DFT results

Calculations on Mn6FeNi intermetallic (Pm-3, cubic) with SevenNet-l3i5 (machine-learned potential) yield a volume of 11.3 Å³ per atom.
Calculations on Fe4Co intermetallic (Fmmm, orthorhombic) (+3% uniaxial strain along [100]) with PET-OMat-S (machine-learned potential) yield a volume of 11.6 Å³ per atom.
Calculations on iron palladium (FePd) (R-3m, rhombohedral) (no spin) with PBEsol yield a volume of 12.3 Å³ per atom.
Calculations on TiTaC2 (P4/mmm) with LDA yield a density of states within about 0.2 eV of the Fermi level of 0.291 states/eV per atom and a mean Fermi velocity of 6.903 10⁵ m/s.
With PBE, we obtain for magnesium zinc selenide (MgZnSe2) (P3m1, trigonal) a lowest optical phonon at the zone centre (negative if imaginary) of 38.40 cm⁻¹.
Calculations on tantalum palladium silicide (Ta3PdSi4) (Pm, monoclinic) with vdW-DF-cx yield a calculated band gap of 0.00 eV.
Calculations on ZrSn3Te8 (R-3m) with AM05 yield a volume of 31.6 Å³ per atom.
With PBE0@PBE, we obtain for Mg2H2GeO5 (Imm2, orthorhombic) (+4.5% shear strain between [010] and [001]) (remark: doubtful: the cell may not be fully relaxed) a calculated smallest direct gap of 6.522 eV.
With PET-OMat-S (machine-learned potential), we obtain for tantalum niobium tungsten phosphide (Ta2Nb2WP5) (R-3m, rhombohedral) a volume of 16.2 Å³ per atom.
In experiments on CdTe (F-43m), the volume is 34.01 Å³/atom (diffraction). Calculations on zinc-blende CdTe (F-43m) with LDA yield a volume of 33.6 Å³ per atom.
Calculations on GeSi2O6 (C222, orthorhombic) with PBE0 yield a calculated smallest direct gap of 7.146 eV.
Calculations on Mg2Hg2Se3Te (P3m1, trigonal) with PBE yield a density of 5.537 g/cm³, a mean distance to the nearest neighbour of 2.663 Å, a lattice constant a of 4.430 Å, a lattice constant c of 14.37 Å and a mean distance from the Hg site to its 4 nearest neighbours of 2.733 Å.